YNi6Ge4 [P-6m2, no. 187] was studied in r2SCAN, where its ħω_p equals 3.05 eV, its root-mean-square Fermi velocity equals 2.83 ×10⁵ m/s, its λ × ρ0 equals 17.9 ×10⁻¹⁶ Ω m², its lowest free-carrier plasma energy equals 2.83 eV, its max. plasma freq. equals 3.44 eV and its figure of merit ρλ along the optimal transport axis equals 13.4 ×10⁻¹⁶ Ω m².
Within r2SCAN, BaCu2AlS4 [I222, no. 23] is found to have an EF-referenced center of mass of the occupied S 3p partial DOS of -2.43 eV.
Within r2SCAN, Ta3WB4 [Pm, no. 6] is found to have a DOS at EF with SOC of 0.25 per eV per atom and a cohesive energy including spin-orbit coupling of 7.63 eV per atom.
Within r2SCAN+rVV10, YInS2 [R3m, no. 160] is found to have a number of electrons in occupied 4d states per Y atom of 1.8, a number of electrons in occupied 5s states per In atom of 1.8, an occupied In 5s band centre relative to the VBM of -3.33 eV, a number of electrons in occupied 5p states per In atom of 1.0, a number of electrons in occupied 3p states per S atom of 4.7 and an occupied S 3p band centre relative to the VBM of -2.97 eV.
Within r2SCAN+U, Cs2PuBr4Cl2 [C2/m, no. 12] is found to have a mean atomic volume of 36.7 Å³/atom.
La4InSnN [Cmcm] was studied in r2SCAN, where its imaginary part of the interband dielectric function at 3 eV equals 9.4 and its imaginary part of the interband dielectric function at 5 eV equals 7.0.
Within r2SCAN, V2Cr3Si3 [Ibam, no. 72] is found to have a 3d-projected local density of states at the Fermi level per eV per vanadium atom of 0.88, a 3d-projected local density of states at the Fermi level per eV per chromium atom of 0.73 and a 3p-projected local density of states at the Fermi level per eV per silicon atom of 0.12.
Ti2FeRu2Rh3B2 [Pbam] was studied in r2SCAN, where its mean atomic volume equals 12.5 Å³/atom.
CaNi2SiAs [I4mm] was studied in r2SCAN, where its average Bader charge of Ca equals 1.39 e, its average Bader charge of Ni equals -0.30 e, its average Bader charge of Si equals 0.06 e and its average Bader charge of As equals -0.86 e.
C14H6Br2O2 [P-1] was studied in HSE06, where its calculated smallest valence-to-conduction band separation at the same k-point equals 2.13 eV and its calculated electronic band gap Eg with SOC included equals 2.13 eV.
Mg13In3 [Amm2, no. 38] was studied in r2SCAN, where its modulus of rigidity equals 16.7 GPa, its Young's modulus (Y) equals 44.2 GPa, its Poisson coefficient equals 0.32, its calculated density equals 3.02 g/cm3, its bulk modulus of elasticity equals 42.1 GPa and its universal anisotropy index (5G_V/GR + KV/KR − 6) equals 0.24.
RaMnN2 [Cmce] was studied in HSE06, where its calculated band gap Eg equals 0.00 eV.
In the lab, La2S3 (Pnma) shows a volume of 25.78 Å³/atom (diffraction). Within r2SCAN+rVV10, La2S3 [Ia-3] is found to have a mean atomic volume of 30.1 Å³/atom.
Within r2SCAN+rVV10, Pt3GaO8 [R-3m, no. 166] is found to have a number of electrons in occupied 5d states per Pt atom of 7.5, an EF-referenced center of mass of the occupied Pt 5d partial DOS of -3.77 eV, a number of electrons in occupied 4s states per Ga atom of 0.6, an EF-referenced center of mass of the occupied Ga 4s partial DOS of -5.41 eV, a number of electrons in occupied 4p states per Ga atom of 0.6 and an EF-referenced center of mass of the occupied Ga 4p partial DOS of -4.55 eV.
Within r2SCAN+rVV10, RbCmS4 [P4/nbm, no. 125] is found to have an EFG tensor eigenvalue Vzz for Rb of -4.46 ×10²¹ V/m², a Rb-site field-gradient asymmetry parameter of 0.00, a modulus of the rubidium nuclear quadrupole coupling e²Qq/h of 14.4 MHz, a frequency of the uppermost Rb NQR line of 7.20 MHz, an EFG tensor eigenvalue Vzz for S of 25.6 ×10²¹ V/m² and a S-site field-gradient asymmetry parameter of 0.05.
Within r2SCAN+rVV10, RbPt2Te3 [R-3m, no. 166] is found to have an elastic tensor component C11 of 78.3 GPa, an elastic tensor component C12 of 27.5 GPa, an elastic tensor component C13 of 16.3 GPa, an elastic tensor component C33 of 26.4 GPa, an elastic tensor component C44 of 10.5 GPa and an elastic tensor component C14 of -1.9 GPa.